First-principles data

formula  space group  system  theory  remark  result  experimental value
Hg2Ga2SSe3  -  sheet  PBEsol  doubtful  WF 6.1 eV  -
potassium copper sulfide (KCu4S3)  P4/mmm  -  PBE  doubtful: it includes the strain energy of another functional's geometry  enthalpy of formation -0.4 eV atom⁻¹  -
strontium calcium ruthenium oxide (SrCaRu2O6)  I-42m  -  SevenNet-0 (machine-learned potential)  -  lowest zone-centre optic mode frequency (negative when imaginary) -122.6 cm-1  -
indite (iron indium sulfide)  -  magnetic moments reversed on every other (001) plane  HSE03  -  magnetic moment 0.0 μB/atom  -
Cd6SeTe5  P-3m1  -  PET-MAD-S 1.6 (machine-learned potential)  without LO-TO splitting  highest-frequency Γ mode without LO–TO splitting 132 cm-1  -
CdFeSeTe  Pmmm  at the lattice parameters of CdFeSTe  PBE  -  magnetic moment 0.0 μB/atom  -
chromium titanium vanadium carbide (CrTi2VC4)  C2/m  +1.6% (100) biaxial strain, out-of-plane dimension fixed  r2SCAN  -  theoretical bandgap energy 0.0 eV  -
SrZrV2O8  C2/m  -  PBE+U  -  enthalpy of formation -3.0 eV atom⁻¹  -
CoMnCS  Pmn21  -  PBEsol  -  enthalpy of formation -0.1 eV atom⁻¹  -
hcp cadmium  P63/mmc  uniaxially strained by +0.75% along [11-20]  PET-MAD-S 1.6 (machine-learned potential)  -  lowest zone-centre optic mode frequency (negative when imaginary) 31.42 cm-1  -
RhTi5Al6  P4/mmm  -  PBE  -  DOS near EF (about ±0.4 eV) 0.781 states/eV per atom  -
PtAu intermetallic  R-3m  biaxially strained by -0.8% in the (0001) plane  r2SCAN  -  theoretical bandgap energy 0.0 eV  unstrained Au0.5Pt0.5 (alloy): band gap = 0 eV (metallic, no gap)
calcium aluminum zirconium oxide (CaAl2ZrO6)  P4/mmm  -  SCAN  -  theoretical direct gap Eg,dir 2.850 eV  -
Mn2FeCo intermetallic  Pmm2  -  WC  doubtful  DOS near EF (about ±0.2 eV) 1.155 states/eV per atom; average vF 2.724 10⁵ m/s  -
BaO  P4/nmm  -  PBEsol+D3(BJ)  -  effective mass of electrons 0.74 m_0  BaO (phase not stated): electron mass = 0.86 m_e (500 to 700 K, polaron, Hall mobility)
yttrium niobate (YNbO4)  I41/a  at the lattice parameters of YVO4  PBEsol  -  lowest zone-centre optic mode frequency (negative when imaginary) 76.85 cm-1; average high-frequency dielectric constant 4.934; directionally averaged long-wavelength refractive index 2.221; Δn (ne − no) -0.020  -
molybdenum chromium carbide (MoCrC2)  P63/mmc  -  PET-OMat-S (machine-learned potential)  without LO-TO splitting  highest-frequency Γ mode without LO–TO splitting 747 cm-1  -
Ga4Sb3P  P-43m  -  PBEsol  -  cell volume per atom 26 Å^3/atom  -
Sn5SiGe6  P3m1  -3% (11-20) biaxial strain, out-of-plane dimension fixed  PBEsol  -  theoretical bandgap energy 0.0 eV  -
Mn2CoNi intermetallic  Pmmm  biaxially strained by +2% in the (001) plane  PBE  -  magnetic moment 0.0 μB/atom  -
rock-salt AgBr  Fm-3m  -0.5% biaxial strain in the (111) plane  AM05  without LO-TO splitting  highest-frequency Γ mode without LO–TO splitting 87 cm-1  unstrained AgBr (Fm-3m): highest zone-centre phonon = 85 cm⁻¹ (25 K, far-infrared reflection)
NbSiC2  P-4m2  -  PBE  -  cell volume per atom 12 Å^3/atom  -
WNb2  Fmmm  on the lattice of WMo2  SevenNet-0 (machine-learned potential)  without LO-TO splitting  highest-frequency Γ mode without LO–TO splitting 230 cm-1  -
Hf2Nb3SiCN3  Imm2  -  PBE  -  enthalpy of formation -0.9 eV atom⁻¹  -